First-principles data

Task: estimate the PBE result for YIn<sub>2</sub>GaN<sub>4</sub> (Cm, no. 8) (remark: doubtful).
Answer: static relative permittivity 14.4

Q: What does PBEsol give for ScAl2N3 (P63mc) (+3.38% shear strain between [1-100] and [11-20])?
A: The static relative permittivity is 10.8.

Task: estimate the PBEsol result for wurtzite ZnS (+1.5% (10-10) biaxial strain).
Answer: static relative permittivity 9.1
In the lab, unstrained ZnS (phase not stated) shows a static permittivity of 8.7 (polycrystal, static (0 Hz)).

Q: What does PBEsol give for Mg<sub>2</sub>Cd<sub>2</sub>SeTe<sub>3</sub> (Fmm2, no. 42) (+0.8% (001) biaxial strain)?
A: The static relative permittivity is 9.5.

Task: estimate the PBE result for SrCu<sub>2</sub>O<sub>2</sub> (I4<sub>1</sub>/amd, no. 141).
Answer: static relative permittivity 15.8

Task: estimate the PBE result for TiGe3O8 (C2/m).
Answer: static relative permittivity 28.8

Q: What does PBEsol give for MgCd2ZnS4 (P3m1) (+0.5% biaxial strain in the (0001) plane)?
A: The static relative permittivity is 8.8.

Q: What does PBEsol give for ordered Ge<sub>0.5</sub>Si<sub>0.5</sub>O<sub>2</sub> (Cmmm, no. 65) (+3% (001) biaxial strain)?
A: The static relative permittivity is 15.8.

Task: estimate the PBEsol result for zinc-blende SnC (remark: doubtful).
Answer: static relative permittivity 14.0

Task: estimate the PBEsol result for anti-CdCl2-type Cs<sub>2</sub>O (R-3m, no. 166) (+2.4% biaxial strain parallel to (0001), zero out-of-plane strain).
Answer: static relative permittivity 12.5

Q: What does PBE give for ordered Sn<sub>0.5</sub>Si<sub>0.5</sub>O<sub>2</sub> (Cmmm, no. 65) (+0.5% [100] uniaxial strain)?
A: The static relative permittivity is 13.8.

Task: estimate the PBE result for CdMgSTe (R3m, no. 160) (+1% (10-10) biaxial strain) (remark: doubtful).
Answer: static relative permittivity 9.9

Q: What does PBE+D4 give for cubic AlN (F-43m, no. 216) (+1.5% [111] uniaxial strain)?
A: The static relative permittivity is 8.5.
Measurements on AlN (F-43m) find a static permittivity of 8.07 (film, from the ellipsometric dielectric function).

Task: estimate the PBEsol result for CdIn2Se4 (P-42m) (-3.6% uniaxial strain along [100], other dimensions held) (remark: doubtful).
Answer: static relative permittivity 11.8

Task: estimate the PBE result for ordered Hf<sub>0.5</sub>Ti<sub>0.5</sub>O<sub>2</sub> (I-4m2, no. 119) (applied [110]–[001] shear of +0.75%) (remark: doubtful: the cells may differ in a second way, such as a distortion that only some of them made, so their differences needn't come from the stated change).
Answer: static relative permittivity 45.8
Experimentally, unstrained Hf0.5Ti0.5O2 (Pbcn) has a static permittivity of 33.3 (ceramic, quenched (high) form).

Task: estimate the PBEsol result for willemite-II Si<sub>3</sub>N<sub>4</sub> (I-43d, no. 220).
Answer: static relative permittivity 9.5
As measured, Si3N4 (phase not stated) has a static permittivity of 7.6.